Calculated properties

We ran SevenNet-l3i5 (machine-learned potential) on CsCl-type VRu (+2% (001) biaxial strain) and found that its cell volume per atom is 13.9 Å³/atom. Experiment gives unstrained VRu (Pm-3m) a volume of 13.50 Å³/atom (diffraction).